Calculated properties

Compound & Space group & Functional & Volume [Å³ per atom] & observed \\
\hline
B2 HoRh & - & vdW-DF-cx & 19 & volume = 19.26 Å³/atom (diffraction) \\
α-germanium telluride & R3m, No. 160 & AM05 & 26 & GeTe (Fm-3m): volume = 27.27 Å³/atom (diffraction) \\
Fe3Si & Fm-3m & BEEF-vdW & 11 & volume = 11.24 Å³/atom (diffraction) \\
MgAl2O4 spinel & Fd-3m & optB88-vdW & 10 & volume = 9.42 Å³/atom (diffraction) \\